First-principles data

Experiment gives HgTe (F-43m) a = 6.453 Å and a density of 8.17 g/cm³. With DFT-PBEsol, we obtain for cubic mercuric telluride in F-43m a unit cell dimension a of 6.512 Å, a density of 7.894 g/cc and an avg. NN distance rNN of 2.820 Å. With DFT-PBEsol, we obtain for cubic Hf2CrMn in Fm-3m (-1% [111] uniaxial strain) a unit cell dimension a of 6.329 Å, a density of 12.16 g/cc, an avg. NN distance rNN of 2.715 Å, a shortest Cr–neighbor distance in the first coordination shell of 2.718 Å, a maximum first-shell Cr–neighbour separation r_max of 2.748 Å and an average Poisson strain of 0.337 %. Calculations on tetragonal SnZn4Se5 in I4/mmm (under an applied pressure of 10 GPa) with DFT-r2SCAN yield a unit cell dimension a of 3.748 Å, a unit cell dimension c of 26.14 Å, a density of 7.009 g/cc, an avg. NN distance rNN of 2.548 Å, a shortest Sn–neighbor distance in the first coordination shell of 2.651 Å and a maximum first-shell Sn–neighbour separation r_max of 2.735 Å. With DFT-HSE06, we obtain for monoclinic AuInGeSe2S2 in C2 (+0.8% [100] uniaxial strain) a unit cell dimension a of 7.961 Å, a b-axis lattice constant of 10.85 Å, a unit cell dimension c of 5.614 Å, a density of 5.773 g/cc, an avg. NN distance rNN of 2.355 Å and a shortest Ge–neighbor distance in the first coordination shell of 2.239 Å. Calculations on orthorhombic Mn3Co2PtNi2 in Fmm2 with DFT-PBEsol (remark: doubtful) yield a unit cell dimension a of 7.052 Å, a b-axis lattice constant of 7.119 Å, a unit cell dimension c of 7.301 Å, a density of 10.78 g/cc, an avg. NN distance rNN of 2.474 Å and a shortest Pt–neighbor distance in the first coordination shell of 2.506 Å. With DFT-r2SCAN, we obtain for hexagonal NbWIr6 in P-6m2 a unit cell dimension a of 5.537 Å, a unit cell dimension c of 4.427 Å, a density of 20.21 g/cc and an avg. NN distance rNN of 2.725 Å. Calculations on tetragonal Y2Cu2In in P4/mbm (+2.4% [110] uniaxial strain) with DFT-r2SCAN yield a unit cell dimension a of 7.534 Å, a unit cell dimension c of 3.751 Å, a density of 6.550 g/cc, an avg. NN distance rNN of 2.767 Å, a shortest Y–neighbor distance in the first coordination shell of 2.882 Å and a maximum first-shell Y–neighbour separation r_max of 2.928 Å. With DFT-HSE06, we obtain for orthorhombic CsKMoOF5 in Imm2 (-2% isotropic strain within the (010) plane) a unit cell dimension a of 6.248 Å, a b-axis lattice constant of 6.406 Å, a unit cell dimension c of 9.075 Å, a density of 3.465 g/cc, an avg. NN distance rNN of 2.133 Å and a shortest Cs–neighbor distance in the first coordination shell of 3.120 Å.